rock-salt InN [Fm-3m, #225], +0.8% biaxial strain parallel to (001) | RPBE (remark: without LO-TO splitting) | highest zone-center phonon: 266 cm-1 [experiment: InN (F-43m): highest zone-centre phonon = 457 cm⁻¹ (film, Raman scattering)]
ordered Sc0.5In0.5N [R-3m, #166], -2.4% biaxial strain parallel to (0001) | GGA-PBEsol (remark: without LO-TO splitting) | highest zone-center phonon: 610 cm-1
BeHfSi [P6_3/mmc, #194] | PET-MAD-S 1.6 (machine-learned potential) (remark: without LO-TO splitting) | highest zone-center phonon: 738 cm-1
PtAl2 [I4/mmm, #139], -3% biaxial strain parallel to (001) | EAM (force field) (remark: doubtful: it relaxed to a cell whose proportions differ from the given one's by over 8%; without LO-TO splitting) | highest zone-center phonon: 280 cm-1
ScPO4 [I-4, #82], +2.4% (001) biaxial strain, out-of-plane dimension fixed | GGA-PBE (remark: without LO-TO splitting) | highest zone-center phonon: 1001 cm-1
WO2 [P42/mnm], on the lattice of SnO2 | PET-OMat-S (machine-learned potential) (remark: without LO-TO splitting) | highest zone-center phonon: 812 cm-1
ordered In0.25Ga0.75S [P3m1, #156] | PET-OMat-S+D3(BJ) (machine-learned potential) (remark: without LO-TO splitting) | highest zone-center phonon: 344 cm-1
ordered Ge0.75Si0.25 [P3m1, #156], +0.75% biaxial strain parallel to (0001) | PET-OMat-S (machine-learned potential) (remark: without LO-TO splitting) | highest zone-center phonon: 378 cm-1
NiSi2 [Fm-3m], -3% uniaxial strain along [001] | PET-OMAD-S (machine-learned potential) (remark: without LO-TO splitting) | highest zone-center phonon: 355 cm-1
TiW [Cmmm, #65] | r2SCAN meta-GGA (remark: without LO-TO splitting) | highest zone-center phonon: 238 cm-1
La2NiAlO6 [P4/mmm] | PET-OMat-S (machine-learned potential) (remark: without LO-TO splitting) | highest zone-center phonon: 660 cm-1
hcp Cu [P63/mmc] | r2SCAN meta-GGA (remark: without LO-TO splitting) | highest zone-center phonon: 259 cm-1
BN [P-6m2], -1.5% uniaxial strain along [11-20] | DFT-LDA (remark: without LO-TO splitting) | highest zone-center phonon: 1438 cm-1 [experiment: unstrained BN (hexagonal, AA' stacking, P63/mmc): highest zone-centre phonon = 1366 cm⁻¹ (Raman spectroscopy)]
cubic CdF2, using the CaF2 cell parameters | SevenNet-0 (machine-learned potential) (remark: without LO-TO splitting) | highest zone-center phonon: 266 cm-1 [experiment: unstrained CdF2 (Fm-3m): highest zone-centre phonon = 315 cm⁻¹ (300 K, Raman scattering)]
CsCl-type RbI [Pm-3m], -1% biaxial strain in the (001) plane | r2SCAN meta-GGA (remark: without LO-TO splitting) | highest zone-center phonon: 67 cm-1 [experiment: RbI (Fm-3m): highest zone-centre phonon = 76 cm⁻¹ (film, far-infrared transmission)]
AgCrTe2 [R3m, #160], +3% biaxial strain parallel to (0001) | SevenNet-l3i5 (machine-learned potential) (remark: without LO-TO splitting) | highest zone-center phonon: 185 cm-1
Mo2Te3S, sheet | SevenNet-0 (machine-learned potential) (remark: without LO-TO splitting) | highest zone-center phonon: 302 cm-1
orthorhombic V2O5 [Pmmn, #59] | PBE+U+D3(BJ)-ATM (remark: without LO-TO splitting) | highest zone-center phonon: 1030 cm-1 [experiment: highest zone-centre phonon = 996 cm⁻¹ (layered V2O5 (PDF 41-1426), powder, operando Raman spectroscopy)]
Pd2InSb [Pmma, #51] | MACE-MPA-0 (machine-learned potential) (remark: without LO-TO splitting) | highest zone-center phonon: 180 cm-1
TaOSe [Cmmm, #65] | SevenNet-0 (machine-learned potential) (remark: without LO-TO splitting) | highest zone-center phonon: 508 cm-1
ZrN [P6_3/mmc, #194], -1% biaxial strain parallel to (0001) | GGA-PBE (remark: without LO-TO splitting) | highest zone-center phonon: 619 cm-1
WTiO4 [P2_1/c, #14] | MACE-MPA-0 (machine-learned potential) (remark: without LO-TO splitting) | highest zone-center phonon: 630 cm-1
ordered MgS0.25Se0.5Te0.25 [P3m1, #156] | PET-OMAD-S (machine-learned potential) (remark: without LO-TO splitting) | highest zone-center phonon: 358 cm-1
Ga2AsBi [P-4m2, #115] | AM05 (remark: without LO-TO splitting) | highest zone-center phonon: 226 cm-1